## hexagonal LaPd2Ga3 in P6/mmm
BLYP results
calculated band gap: 0.0 eV

## cubic ScCo2Al in Fm-3m, using the ScCo2Sn cell parameters
GGA-PBEsol results
lowest zone-centre optic mode frequency (negative when imaginary): 178.8 cm-1

## orthorhombic AgAlSeS in I212121
r²SCAN results
calculated band gap: 2.1 eV

## orthorhombic PbHg3S2Te2 in Amm2
HSE results
calculated band gap: 1.0 eV

## orthorhombic LaTaNbIr2 in F222
optB88-vdW results
calculated band gap: 0.0 eV

## Ca2SF2 in P-3m1
r²SCAN results
heat of formation: -3.5 eV atom⁻¹

## monoclinic Ga2SeTe2 in Cc, under biaxial strain of -0.5% in the (010) plane
GGA-PBEsol results
volume per atom: 29 Å³/atom

## tetragonal Ca2BeN2 in I4/mmm
GGA-PBEsol results
calculated smallest direct gap: 1.059 eV

## rhombohedral CdInPS in R3m
MACE-MPA-0 (machine-learned potential) results
volume per atom: 26 Å³/atom

## rhombohedral Ga2Se2Te in R-3m, under biaxial strain of -0.5% in the (0001) plane
rVV10 results
lowest zone-centre optic mode frequency (negative when imaginary): -44.15 cm-1

## tetragonal HfRu2In in P4/mmm
GGA-PBEsol results
lowest zone-centre optic mode frequency (negative when imaginary): 102.6 cm-1
ab-plane electron-phonon resistivity at 300 K: 13.62 μΩ cm
c-axis resistivity due to electron-phonon scattering at 300 K: 8.579 μΩ cm
electron-phonon mass enhancement parameter λ: 0.217
electron mean free path λ (300 K): 11.60 nm

## orthorhombic Ti3O in Cmmm
HSE results
lowest zone-centre optic mode frequency (negative when imaginary): 171.7 cm-1

## trigonal Pt2AgGa2 in P-3m1
RPA@r2SCAN results
heat of formation: -0.4 eV atom⁻¹

## tetragonal Ba2HFCl2 in P-4m2
GGA-PBEsol results
calculated band gap: 3.7 eV

## orthorhombic Ta2MoCu6Al3 in Cmmm
rev-vdW-DF2 results
remark: doubtful: it includes the strain energy of another functional's geometry
mixing energy relative to TaCu2Al and MoCu2Al in the P4/mmm structure: -21.72 meV atom⁻¹

## orthorhombic La2Al3Ge in Pmm2
HISS results
volume per atom: 24 Å³/atom

## orthorhombic CoGe2 in Cmce, (001) biaxial strain, ε∥ = +1.5%, ε⊥ = 0
GGA-PBEsol results
N(E) within ~0.4 eV of EF: 0.481 states/eV per atom
E(ε) − E(0): 6.513 meV atom⁻¹
average of the two in-plane principal stresses (tension taken as positive): 4.777 GPa

## β-As2Te3 in R-3m, uniaxially strained by -3% along [0001]
HSE06+D3(BJ) results
volume per atom: 26 Å³/atom
experiment: unstrained As2Te3 (C2/m): volume = 28.47 Å³/atom (diffraction)

## cubic Zr6CuSn in Pm-3
r²SCAN results
ρ_calc: 7.142 g cm⁻³
mean distance to the closest neighbouring atom: 2.798 angstrom
cell length a: 5.536 angstrom
mean bond length between the Cu site and its 12 nearest neighbours: 3.079 angstrom

## tetragonal Ba2NbSnO6 in P4/mmm
GGA-PBEsol results
remark: without LO-TO splitting
highest optical phonon frequency at Γ: 588 cm-1

## hexagonal Fe2Ge in P63/mmc
GGA-PBEsol results
volume per atom: 12 Å³/atom

## AlB2-type HfB2 in P6/mmm, -1.5% uniaxial strain along [11-20]
r²SCAN results
volume per atom: 10 Å³/atom
experiment: unstrained HfB2 (P6/mmm): volume = 9.90 Å³/atom (diffraction)

## 211 MAX phase V2AlC
PET-OMAD-S (machine-learned potential) results
heat of formation: -0.6 eV atom⁻¹
experiment: formation enthalpy = -188 kJ/mol (give or take 0.037, at 298 K, from a reaction's equilibrium temperature)

## cubic K2SiH6 in Fm-3m
GGA-PBEsol results
bulk modulus: 21 GPa

## orthorhombic Sc3Hf2ZrRu6 in Immm
GGA-PBEsol results
heat of formation: -0.7 eV atom⁻¹

## cubic CaSiO3 perovskite, under biaxial strain of +3% in the (110) plane
DFT-LDA results
volume per atom: 9 Å³/atom
experiment: unstrained CaSiO3 (P-1): volume = 13.26 Å³/atom (diffraction)

## tetragonal LaRu2Ga2B in P4/mmm
MS2 results
heat of formation: -0.6 eV atom⁻¹

## cubic PtSb2 in Fm-3m
GGA-PBEsol results
N(E) within ~0.2 eV of EF: 0.325 states/eV per atom

## tetragonal TaIrAuNi in I-4m2
DFT-LDA results
remark: doubtful: it includes the strain energy of another functional's geometry
heat of formation: -0.3 eV atom⁻¹

## rhombohedral In3Al2N4As in R3m, under biaxial strain of -2% in the (10-10) plane
PET-OMat-S (machine-learned potential) results
volume per atom: 16 Å³/atom

## cubic Be5Pt in F-43m, under biaxial strain of -2.4% in the (001) plane
r²SCAN results
E(ε) − E(0): 15.50 meV atom⁻¹
average of the two in-plane principal stresses (tension taken as positive): -12.20 GPa

## tetragonal TaNbCo2SiGe in I-4
GGA-PBEsol results
remark: doubtful
harmonic mean of the directional hole effective masses: 0.604 m_e